Task: estimate the DFT (PBE) result for Pb5SeTe4 [C2/m].
Answer: a-axis lattice constant 15.23 Å, lattice constant b 4.593 Å, lattice parameter c 11.25 Å, density 7.877 g/cm³, mean nearest-neighbor separation 3.205 Å and conventional-cell β 119.5 degrees

Task: estimate the r2SCAN meta-GGA result for ilmenite-type MnSnO3 [R-3, no. 148].
Answer: a-axis lattice constant 5.370 Å, lattice parameter c 14.49 Å, density 6.101 g/cm³ and mean nearest-neighbor separation 2.062 Å
Experimentally, MnSnO3 (R-3) has a = 5.359, c = 14.505 Å (diffraction).

Task: estimate the DFT (PBE) result for Sb [Pm-3m].
Answer: a-axis lattice constant 3.116 Å, density 6.684 g/cm³ and mean nearest-neighbor separation 3.116 Å
When it is measured, a = 3.16 Å (diffraction). When Sb (grey, R-3m) is measured, the density is 6.68 g/cm³ (293 K).

Task: estimate the r2SCAN meta-GGA result for VSeO4 [P21/c, no. 14] (NM calculation) (remark: doubtful).
Answer: a-axis lattice constant 3.926 Å
In experiments on VSeO4 (P21/c), a = 4.017, b = 9.788, c = 8.001 Å (on the paper's own axes).